Task: estimate the r²SCAN result for nitrogen replacing selenium (next to 1 Ag, 2 Sc and 1 Zr) in ScAgZrSe<sub>4</sub> (scandium silver zirconium selenide) in Imma (substituted fraction x = 1/32).
Answer: cell length a 7.886 Å, b 7.880 Å, c-axis length 11.18 Å, average distance from the impurity site to the 4 nearest atoms 2.138 Å and ΔV<sub>atom</sub>/V<sub>atom</sub> -1.950 %

Q: What does r²SCAN give for sodium replacing zirconium (14-fold site) in intermetallic Zr<sub>6</sub>RuBi<sub>2</sub> in P31m (substituted fraction x = 1/18)?
A: The cell length a is 7.931 Å, the c-axis length is 3.752 Å, the average distance from the impurity site to the 2 nearest atoms is 2.944 Å and the ΔV<sub>atom</sub>/V<sub>atom</sub> is 0.624 %.

Task: estimate the r²SCAN result for BaCaN4 in C2.
Answer: cell length a 6.650 Å, b 4.168 Å and c-axis length 6.930 Å

Task: estimate the r²SCAN result for chlorine replacing sulfur (site 4 of 4) in ordered Cd<sub>0.8</sub>Hg<sub>0.2</sub>S<sub>0.8</sub>Se<sub>0.2</sub> in P1 (substituted fraction x = 1/16).
Answer: cell length a 4.225 Å, b 5.969 Å, c-axis length 11.16 Å, average distance from the impurity site to the 4 nearest atoms 2.869 Å and ΔV<sub>atom</sub>/V<sub>atom</sub> 1.677 %

Task: estimate the r2SCAN+D3(BJ) result for ordered ZrBr<sub>2.5</sub>Cl<sub>0.5</sub> in Amm2.
Answer: cell length a 6.236 Å, b 11.74 Å and c-axis length 6.662 Å

Task: estimate the r²SCAN result for Sc substituting for Ge in A15 Nb3Ge in Pm-3n (12.5% Sc).
Answer: cell length a 5.167 Å, average distance from the impurity site to the 12 nearest atoms 2.951 Å and ΔV<sub>atom</sub>/V<sub>atom</sub> 1.155 %

As measured, CoO2Pt (R-3m) has a = 2.82, c = 17.8 Å (delafossite).
Task: estimate the r²SCAN result for CoO<sub>2</sub>Pt delafossite.
Answer: cell length a 2.822 Å and c-axis length 17.79 Å

Task: estimate the r²SCAN result for bismuth replacing selenium (next to 3 Ba, 1 Ca and 2 Sn) in Ba<sub>2</sub>CaSnSe<sub>4</sub> (barium calcium tin selenide) in P2/m (substituted fraction x = 1/16).
Answer: cell length a 7.762 Å, b 4.488 Å, c-axis length 7.838 Å, average distance from the impurity site to the 6 nearest atoms 3.276 Å and ΔV<sub>atom</sub>/V<sub>atom</sub> 1.462 %

Task: estimate the r²SCAN result for Ag substituting for Pd in Zr3PtPd2Zn3 in P31m (1 in 6).
Answer: cell length a 7.158 Å, c-axis length 3.544 Å, average distance from the impurity site to the 9 nearest atoms 2.812 Å and ΔV<sub>atom</sub>/V<sub>atom</sub> 0.670 %

Q: What does r²SCAN give for Hf<sub>2</sub>Ti<sub>2</sub>VN<sub>5</sub> (hafnium titanium vanadium nitride) in R-3m?
A: The cell length a is 3.072 Å and the c-axis length is 37.37 Å.

Q: What does PBEsol give for zinc replacing iron in Fe<sub>2</sub>AlGe (iron aluminum germanide) in Fm-3m (substituted fraction x = 1/16)?
A: The cell length a is 5.684 Å, the average distance from the impurity site to the 8 nearest atoms is 2.562 Å and the ΔV<sub>atom</sub>/V<sub>atom</sub> is 1.534 %.

Task: estimate the PBEsol result for intermetallic LaNiRuAl<sub>2</sub> in P4/nmm.
Answer: cell length a 4.366 Å, c-axis length 9.400 Å, density ρ 6.535 g/cm3, mean nearest-neighbour (NN) spacing 2.569 Å and mean interatomic distance between ruthenium and its 4 nearest neighbouring atoms 2.485 Å

Q: What does r²SCAN give for Sc4SiAsS2 in P2/m?
A: The cell length a is 6.562 Å, the b is 3.774 Å and the c-axis length is 6.581 Å.

When Ba2InO6Sb (Fm-3m) is measured, a = 8.269 Å (cubic, doubled perovskite cell).
Q: What does r²SCAN give for double perovskite Ba<sub>2</sub>InO<sub>6</sub>Sb?
A: The cell length a is 8.296 Å.

Q: What does PBEsol give for intermetallic Co<sub>4</sub>Ni in Immm?
A: The cell length a is 2.436 Å, the b is 3.485 Å, the c-axis length is 12.20 Å, the density ρ is 9.438 g/cm3, the mean nearest-neighbour (NN) spacing is 2.428 Å and the minimum nearest-neighbour distance is 2.426 Å.

Q: What does r²SCAN give for ordered LaIn<sub>0.25</sub>Ga<sub>0.75</sub> in R-3m?
A: The cell length a is 5.399 Å, the c-axis length is 26.46 Å, the density ρ is 6.560 g/cm3, the mean nearest-neighbour (NN) spacing is 3.238 Å and the minimum nearest-neighbour distance is 3.181 Å.

Q: What does r²SCAN give for AgCuGa<sub>2</sub>Se<sub>2</sub>Te<sub>2</sub> in C2?
A: The cell length a is 8.428 Å, the b is 11.62 Å, the c-axis length is 5.944 Å and the lattice angle β of the conventional cell is 134.2 °.

Task: estimate the r²SCAN result for InGa5P5As in Cm.
Answer: cell length a 13.21 Å, b 3.915 Å and c-axis length 11.18 Å

Task: estimate the r²SCAN result for intermetallic Pt<sub>3</sub>Au in P4/mmm.
Answer: cell length a 2.801 Å, c-axis length 8.084 Å, density ρ 20.48 g/cm3, mean nearest-neighbour (NN) spacing 2.785 Å and minimum nearest-neighbour distance 2.780 Å

Task: estimate the r²SCAN result for Si substituting for P (site 3 of 3) in In7NP6 in Cm (1 in 12).
Answer: cell length a 7.076 Å, b 28.88 Å, c-axis length 4.049 Å, average distance from the impurity site to the 4 nearest atoms 2.578 Å and ΔV<sub>atom</sub>/V<sub>atom</sub> 0.562 %

Q: What does r²SCAN give for gold replacing platinum (site 3 of 4) in intermetallic Nb<sub>2</sub>Pt<sub>9</sub>Al in P4/mmm (substituted fraction x = 1/18)?
A: The cell length a is 3.960 Å, the c-axis length is 11.85 Å, the average distance from the impurity site to the 12 nearest atoms is 2.812 Å and the ΔV<sub>atom</sub>/V<sub>atom</sub> is 0.558 %.

Q: What does r²SCAN give for intermetallic HfPt<sub>4</sub>Ni<sub>3</sub> in C2/m?
A: The cell length a is 5.520 Å, the b is 5.519 Å and the c-axis length is 7.927 Å.

Q: What does HSE06 give for silica in Cmc2<sub>1</sub>?
A: The cell length a is 8.634 Å, the b is 10.30 Å and the c-axis length is 8.854 Å.

Experimentally, Li2S (Fm-3m) has a = 5.716 Å (antifluorite, ambient conditions) and a density of 1.66 g/cm³ (given as specific gravity).
Task: estimate the r²SCAN result for antifluorite Li2S in Fm-3m.
Answer: cell length a 5.683 Å, density ρ 1.662 g/cm3, mean nearest-neighbour (NN) spacing 2.461 Å and minimum nearest-neighbour distance 2.461 Å

Task: estimate the r²SCAN result for Ba3Ir4Ge16 in Fmmm.
Answer: cell length a 9.273 Å, b 9.274 Å and c-axis length 22.39 Å

Q: What does r2SCAN+D3(BJ) give for SbSeCl in R-3m?
A: The cell length a is 3.995 Å and the c-axis length is 36.68 Å.

Task: estimate the HSE06 result for rhenium replacing silicon (site 3 of 3) in HP2-silicon disulfide (substituted fraction x = 1/12).
Answer: cell length a 7.496 Å, b 7.635 Å, c-axis length 15.38 Å, average distance from the impurity site to the 4 nearest atoms 2.238 Å and ΔV<sub>atom</sub>/V<sub>atom</sub> 2.949 %

Task: estimate the r²SCAN result for intermetallic TaZn<sub>2</sub>Al<sub>5</sub> in C2/m.
Answer: cell length a 5.542 Å, b 5.432 Å, c-axis length 8.605 Å and lattice angle β of the conventional cell 102.7 °

Task: estimate the r²SCAN result for C substituting for N (next to 1 Mo and 5 Nb) in Nb3MoN4 in Amm2 (12.5% C).
Answer: cell length a 2.944 Å, b 5.715 Å, c-axis length 10.19 Å, average distance from the impurity site to the 6 nearest atoms 2.217 Å and ΔV<sub>atom</sub>/V<sub>atom</sub> 0.496 %

Task: estimate the r²SCAN result for In substituting for Zn (site 6 of 6) in HgZn3S3Se in P3m1 (1 in 18).
Answer: cell length a 3.965 Å, c-axis length 26.17 Å, average distance from the impurity site to the 4 nearest atoms 2.596 Å and ΔV<sub>atom</sub>/V<sub>atom</sub> 1.929 %

Q: What does r²SCAN give for Zn substituting for Al (site 1 of 2) in GaAl3P4 in Pmm2 (1 in 12)?
A: The cell length a is 3.868 Å, the b is 7.726 Å, the c-axis length is 5.457 Å, the average distance from the impurity site to the 4 nearest atoms is 2.366 Å and the ΔV<sub>atom</sub>/V<sub>atom</sub> is -0.185 %.

Task: estimate the r²SCAN result for TiWPt<sub>2</sub>Si<sub>4</sub> (titanium tungsten platinum silicide) in P4/mmm.
Answer: cell length a 4.137 Å and c-axis length 6.540 Å